C8H8N2Br2 (C2/m): theory against experiment

Volume: calculated: r²SCAN+rVV10 11.63 Å³/atom | experiment: 12.27 Å³/atom (295 K, diffraction)